With DFT-LDA, we obtain for MoCo2Al (Fm-3m) (uniaxial strain ε = -1.5% along [001]) a density of states within about 0.2 eV of the Fermi level of 1.170 states/eV per atom, a mean Fermi velocity of 2.044 10⁵ m/s, a spin polarisation near the Fermi level of -35.31 %, a largest spin moment on one atom of 0.730 μB, an energy relative to the unstrained cell of -0.054 meV/atom and a uniaxial stress, positive in tension of -0.152 GPa.
With optB88-vdW, we obtain for GaAl2Sb2As (P3m1) a volume of 29 Å³ per atom.
Calculations on a sheet of CdBr2 with GGA-PBE yield a lowest optical phonon at the zone centre (negative if imaginary) of 69.01 cm⁻¹.
With MACE-MPA-0 (machine-learned potential), we obtain for NaBaZrBiO6 (P42/mmc) a volume of 15 Å³ per atom.
Calculations on CdHgSSe (R3m) (+0.8% uniaxial strain along [0001]) with GGA-PBEsol yield a volume of 27 Å³ per atom.
With SevenNet-l3i5 (machine-learned potential), we obtain for TaNbO4 (Cmmm) a volume of 12 Å³ per atom.
Calculations on CsLiH4SO5 (Cm) ((001) in-plane biaxial strain of +1.5%) with GGA-PBE yield a static dielectric constant of 7.
With rev-vdW-DF2, we obtain for h-boron nitride (P63/mmc) (uniaxial strain ε = -3% along [1-100]) a lattice constant a of 2.460 Å, a lattice constant c of 6.569 Å, a density of 2.350 g/cm³, a mean distance to the nearest neighbour of 1.420 Å, a shortest distance from B to its first shell of neighbours of 1.420 Å and a longest distance from B to its first shell of neighbours of 1.441 Å. When unstrained BN (h-BN, P63/mmc) is measured, the density is 2.27 g/cm³. When unstrained BN (hexagonal (h-BN), P63/mmc) is measured, a = 2.504, c = 6.66 Å.
Calculations on HfSnO4 (P-4m2) (at 5 GPa) with GGA-PBEsol yield a lattice constant a of 3.536 Å, a lattice constant c of 5.229 Å, a density of 9.176 g/cm³ and a mean distance to the nearest neighbour of 2.031 Å.
With GGA-PBE, we obtain for anatase (titanium(IV) oxide) (at 4 GPa) a volume of 11 Å³ per atom. As measured, TiO2 (I41/amd) at ambient pressure has a volume of 11.37 Å³/atom (298 K, diffraction).
Calculations on Cd6TeS2Se3 (Cm) with PET-OMAD-S (machine-learned potential) yield a formation energy of -0.4 eV per atom.
Calculations on NiTi (I4/mmm) with PET-OMat-S (machine-learned potential) yield a formation energy of -0.4 eV per atom. In the lab, NiTi (phase not stated) shows a formation enthalpy of -15.9 kcal/mol (298 K).
Calculations on TlInNP (R3m) (at 3 GPa) with SevenNet-l3i5 (machine-learned potential) yield a volume of 21 Å³ per atom.
With r2SCAN meta-GGA, we obtain for MgZnSn2O6 (Cm) a mean electron effective mass of 0.27 electron masses.
Calculations on Ga3Al3N4Sb2 (P3m1) with DFT-LDA (remark: doubtful: the average over energy may be far from the value at the Fermi level itself, and can even change the other way) yield a density of states within about 0.4 eV of the Fermi level of 0.207 states/eV per atom.
Calculations on GeSiO4 (Cmmm) (+1% uniaxial strain along [100]) with MACE-MPA-0+D3(BJ) (machine-learned potential) yield a volume of 9 Å³ per atom.
With GGA-PBEsol, we obtain for Fe2Ni (Cmme) a volume of 11 Å³ per atom.
Calculations on γ-H2CdO2 (uniaxial strain ε = +1% along [100]) with DFT-LDA yield a volume of 9 Å³ per atom. Measurements on unstrained H2CdO2 (Cm) find a volume of 9.85 Å³/atom (diffraction).
Calculations on BaPb2As2O8 (P1) ((010) in-plane biaxial strain of +2%) with GGA-PBEsol yield a mean electron effective mass of 0.48 electron masses.
With LAK, we obtain for B20 manganese silicide (uniaxial strain ε = +3% along [110]) a net magnetic moment of 1.0 μB per atom. In experiments on unstrained MnSi (P213), the saturation moment per atom is 0.2 μB (below Curie temperature).
Calculations on AgPdMn2As2 (P-4m2) with GGA-PBEsol (remark: not the ground state) yield a net magnetic moment of 1.3 μB per atom.
Calculations on 3C-carborundum (F-43m) with HSE06@PBE yield a calculated smallest direct gap of 5.752 eV. When it is measured, the smallest direct gap is 6.0 eV (cubic, 300 K).
With r2SCAN meta-GGA, we obtain for Cu2ScAlO4 (C2/m) (with the lattice vectors of Cu2InAlO4) a calculated smallest direct gap of 2.238 eV.
With GGA-PBE, we obtain for Hf3NbFe8 (P3m1) (uniaxial strain ε = +1.6% along [0001]) a mean transverse strain of -0.407 %.